Computed values

crystal, symmetry, case, theory, computed energy band gap [eV], lab value
Rb4IrO4, C2/m, "(010) surface, 12.9 Å film", HSE03, 1.42, -
wurtzite InN (10-10) surface, -, slab thickness = 6.1 Å, GGA-PBEsol, 0.62, bulk InN (P63mc): band gap 0.7 eV (photoluminescence)
AlGaTe5, "Cmc21, orthorhombic", -, GW (G0W0@r2SCAN), 1.39, -
W2MoCo3, Pmm2, "(110) surface, 6.4 Å film", r²SCAN, 0.00, -